Calculated properties

With GGA-PBEsol, we obtain for Ti2Mo3Ni in P3m1 (at 5 GPa) a mean atomic volume of 14.6 Å3/atom.
Calculations on 2H-tungsten ditelluride with r2SCAN+rVV10 yield a B0 of 40 GPa.
Calculations on Ag2Cu2Al in R3m (+2.4% uniaxial strain along [0001]) with EAM (force field) yield a total energy per atom referenced to zero strain of 2.886 meV atom⁻¹ and an axial stress under uniaxial loading (tensile positive) of 2.518 GPa.
With RPBE+D3, we obtain for WZ aluminum arsenide (remark: without LO-TO splitting) a maximum zone-center phonon frequency (no LO-TO splitting) of 361 cm⁻¹. Measurements on AlAs (zinc blende, F-43m) find a highest zone-centre phonon of 363 cm⁻¹ (Raman).
With GGA-PBE, we obtain for HfTi3O8 in P-4m2 a density of 5.970 g/cc, an average nearest-neighbor distance ⟨dNN⟩ of 1.940 Å, an a-axis length of 3.449 Å, a unit cell dimension c of 10.52 Å and a ⟨dNN⟩ (Ti site, 4-fold coordination) of 1.925 Å.
With PBE+U, we obtain for Ir2MnF12 in I-42d a formation energy of -2.06 eV atom⁻¹.
Calculations on fcc titanium with GFN1-xTB (tight binding) yield a modulus of rigidity (Hill average) of 61.58 GPa, an E_Hill of 162.9 GPa, an elastic constant C11 of 222.5 GPa, an elastic constant C12 of 118.4 GPa and an elastic constant C44 of 68.89 GPa. As measured, Ti (P63/mmc) has a Young's modulus of 103 GPa (298 K, wire). As measured, Ti (α (hcp), P63/mmc) has a shear modulus of 45.6 GPa (293 K).
Calculations on YIn4N5 in I4/m with PET-OMAD-S+D3(BJ) (machine-learned potential) yield a mean atomic volume of 12.6 Å3/atom.
With GGA-PBE, we obtain for SiO2 (silica) in C2/c (-1.5% biaxial strain in the (001) plane) an electron effective mass of 0.53 m0. Experiment gives SiO2 (amorphous) an electron mass of 0.5 m_e (film, tunnelling effective mass, thermally grown thin oxide, Fowler-Nordheim tunnelling).
With HSE06 hybrid DFT, we obtain for BaCaPI in Pmm2 a calculated electronic band gap of 1.26 eV.
With GGA-PBEsol, we obtain for wurtzite GaAs in P63mc a mean atomic volume of 22.7 Å3/atom. Experimentally, GaAs (F-43m) has a volume of 22.59 Å³/atom (diffraction).
With optB88-vdW, we obtain for Ti2CS2 in I4/mmm (+1% biaxial strain in the (001) plane, other dimensions held) a total energy per atom referenced to zero strain of 3.833 meV atom⁻¹ and a mean biaxial stress (tension positive) of 3.286 GPa.
Calculations on NaTlNiO2 in P21/c with PBE+U yield a calculated E_CBM − E_VBM over the mesh k-points only (may exceed the true Eg, taken as 0 if below 0.1 eV) of 1.44 eV.
Calculations on Y2ScInN4 in Cm (-1.5% uniaxial strain along [100]) with GGA-PBE yield an a-axis length of 10.98 Å, a lattice constant b of 3.386 Å, a unit cell dimension c of 5.862 Å, a density of 6.071 g/cc, an average nearest-neighbor distance ⟨dNN⟩ of 2.314 Å and a shortest Sc nearest-neighbour distance of 2.239 Å.
Calculations on a 2D form of Ge2SbScSe5 (+1% biaxial strain in its plane) with WC (remark: doubtful) yield an EA of 4.45 eV.
Calculations on Sc2GeSi in Amm2 (+1% biaxial strain in the (001) plane, other dimensions held) with GGA-PBEsol yield a calculated electronic band gap of 0.00 eV.
Calculations on WAl3 in I4/mmm with GGA-PBEsol yield a lowest optical phonon frequency at Γ (imaginary shown as negative) of 187.0 cm⁻¹.
With PBE+D3(BJ), we obtain for NbSn2S3Se3 in P3m1 (-3% biaxial strain in the (0001) plane) a mean atomic volume of 21.4 Å3/atom.
Calculations on TaRuN2 in P-6 with GGA-PBE yield an a-axis length of 5.168 Å, a unit cell dimension c of 5.766 Å, a density of 11.58 g/cc and an average nearest-neighbor distance ⟨dNN⟩ of 2.042 Å.
Calculations on ReSSe in P63mc with DFT-LDA (remark: doubtful: it includes the strain energy of another functional's geometry) yield a formation energy of -0.31 eV atom⁻¹.
With r2SCAN meta-GGA, we obtain for HfTi2V2N5 in R-3m (-0.8% uniaxial strain along [0001]) a mean density of states in a window of roughly ±0.2 eV centred on EF of 0.490 states/eV per atom, a total energy per atom referenced to zero strain of 0.732 meV atom⁻¹ and an axial stress under uniaxial loading (tensile positive) of -3.063 GPa.
With GGA-PBE, we obtain for ZrSi2N4 in Pm a calculated electronic band gap of 2.12 eV.
Calculations on TaWMoSi6 in Cm (+3% shear strain between [100] and [010]) with r2SCAN meta-GGA yield a calculated electronic band gap of 0.00 eV.
With GGA-PBEsol, we obtain for Al3PAsSb in P3m1 (on the lattice of Ga3PAsSb) an elastic constant C33 of 139.4 GPa, an elastic constant C44 of 31.35 GPa, a Poisson's ratio (Voigt–Reuss–Hill average) of 0.284, a polycrystalline longitudinal elastic wave velocity vl of 5.786 km s⁻¹, a speed of sound (shear waves, polycrystal) of 3.179 km s⁻¹ and a Debye temperature derived from elastic moduli of 367.2 K.